Computed values

According to HSE06 hybrid DFT, LaRu2SiAs [No. 107] (at 6 GPa) has a softest optical mode frequency at q = 0 (negative if unstable) of 133.3 cm⁻¹.
According to PET-OMat-S (machine-learned potential), Nb3CrMo4 [No. 123] has a VRH shear modulus G of 68.01 GPa, a Young's modulus E in the Hill approximation of 185.1 GPa, a single-crystal elastic constant C11 of 363.1 GPa, a single-crystal elastic constant C12 of 152.7 GPa, a single-crystal elastic constant C13 of 150.9 GPa and a single-crystal elastic constant C33 of 363.4 GPa.
According to HISS+SOC, Ca2PtB [No. 160] has a mean density of states in a window of roughly ±0.2 eV centred on E_F of 0.581 states/eV per atom.
At the SevenNet-l3i5 (machine-learned potential) level, ScLuO3 [No. 187] shows a mean atomic volume of 16 Å^3/atom.
According to r2SCAN meta-GGA, La2MgZnN [No. 123] (at 3 GPa) has a mean density of states in a window of roughly ±0.2 eV centred on E_F of 0.656 states/eV per atom.
According to r2SCAN meta-GGA, ZnInGaSe2STe [P1] has a mass per unit volume of 4.997 g/cc, a mean nearest-neighbor separation of 2.418 angstrom, a lattice constant a of 5.803 angstrom, a unit cell dimension b of 5.851 angstrom, a unit cell dimension c of 6.793 angstrom and a mean bond length at the Se site for 3-fold coordination of 2.505 angstrom.
According to M06-2X, CdAl4P4Se [No. 160] has a calculated E_g^dir of 5.368 eV.
According to MN12-SX, CoGe2 [No. 64] has a mean density of states in a window of roughly ±0.4 eV centred on E_F of 0.287 states/eV per atom.
According to r2SCAN+rVV10, CsAg2Bi [No. 59] (fixed CsNa2Bi cell) has a mean density of states in a window of roughly ±0.4 eV centred on E_F of 0.165 states/eV per atom.
According to HSE06 hybrid DFT, Al3In2P4Sb [P1] has a calculated energy gap of 2.1 eV.
At the DFT (PBEsol) level, ordered Sn0.125Ge0.875 [No. 146] shows a calculated energy gap of 0.0 eV. Measurements on Sn0.125Ge0.875 (alloy, Fd-3m) find a band gap of 0.44 eV (film, 295 K, micro-photoluminescence peak of the direct band-edge emission).
At the HSE06+D3(BJ) level, Mo2ReSSe5 [No. 8] ((001)-plane biaxial strain: -1.6%) shows a calculated energy gap of 0.0 eV.
At the DFT (PBEsol) level, Ta2WB6 [R-3m] shows a formation energy per atom of -0.5 eV atom⁻¹.
According to MACE-MPA-0 (machine-learned potential), Ti2WNi [Fm-3m] has a formation energy per atom of -0.2 eV atom⁻¹.
According to HISS+SOC, WV3N4 [No. 156] has a mean atomic volume of 11 Å^3/atom.
At the HISS level, MoV2N [No. 12] shows a mean density of states in a window of roughly ±0.2 eV centred on E_F of 0.452 states/eV per atom and an avg. Fermi velocity v_F of 5.611 10⁵ m/s.
At the HSE06 hybrid DFT level, MoO3 [No. 173] shows a softest optical mode frequency at q = 0 (negative if unstable) of 149.8 cm⁻¹.
At the HSE06 hybrid DFT level, ordered Ba2Sb0.5P0.5 [No. 63] shows a bulk modulus B_0 of 26 GPa.
At the PET-MAD-S 1.6 (machine-learned potential) level, WAu [Cmme] (on the lattice of NbAu) (remark: without LO-TO splitting) shows a top zone-centre optical mode of 169 cm⁻¹.
According to r2SCAN meta-GGA, SrLaSi2 [Pmc21] has a formation energy per atom of -0.6 eV atom⁻¹.
According to DFT-LDA, Ta3VC2 [No. 6] (fixed Ta3NbC2 cell) has a mean density of states in a window of roughly ±0.2 eV centred on E_F of 0.363 states/eV per atom.
According to DFT (PBEsol), ZnAu2Sn [No. 225] (remark: doubtful: the cell is unstable against strain in DFT) has a single-crystal elastic constant C11 of 89.20 GPa, a single-crystal elastic constant C12 of 104.2 GPa and a single-crystal elastic constant C44 of -37.60 GPa.
At the HSE06 hybrid DFT level, TiFeNiAl [No. 216] (remark: doubtful: it includes the strain energy of another functional's geometry) shows a formation energy per atom of -0.4 eV atom⁻¹.
According to r2SCAN meta-GGA, LaTlSTe [No. 160] has a ⟨ε_∞⟩ of 7.325 and a n_avg (long-wavelength limit, mean over directions) of 2.707.
At the DFT-LDA level, RbK2P [No. 225] shows an effective mass of electrons of 0.15 m0.
According to PET-OMat-S (machine-learned potential), MoRuSi [I4mm] has a bulk modulus B_0 of 242 GPa.
At the DFT (PBEsol) level, ordered Cu2ZnSiSe2.5S1.5 [No. 1] ([001]–[100] shear strain: +2.25%) (remark: doubtful) shows a static dielectric constant κ of 11.
According to mBEEF, RbSrMg4 [No. 216] (remark: doubtful) has a mean density of states in a window of roughly ±0.2 eV centred on E_F of 0.786 states/eV per atom.
According to r2SCAN+rVV10, ordered Mg0.5Hg0.5Te0.5Se0.5 [No. 8] (remark: doubtful: it includes the strain energy of another functional's geometry) has a formation energy referenced to the Cm phases of MgHgSe2 and MgHgTe2 of -10.68 meV atom⁻¹.
According to HSE06 hybrid DFT, BaCa2Y [No. 123] (remark: without LO-TO splitting) has a top zone-centre optical mode of 155 cm⁻¹.
According to r2SCAN meta-GGA, ordered Mg0.2Cd0.8Te [No. 119] has a hole eff. mass (directional harmonic avg.) of 0.266 m0, a VRH shear modulus G of 14.00 GPa, a Young's modulus E in the Hill approximation of 37.62 GPa, a single-crystal elastic constant C11 of 62.95 GPa and a single-crystal elastic constant C12 of 23.38 GPa.
At the MACE-MPA-0+D3(BJ) (machine-learned potential) level, Ba2BiNbO6 [No. 12] (+0.8% [001] uniaxial strain) shows an energy relative to the unstrained structure of 0.477 meV atom⁻¹ and an axial stress under uniaxial loading (tensile positive) of 1.191 GPa.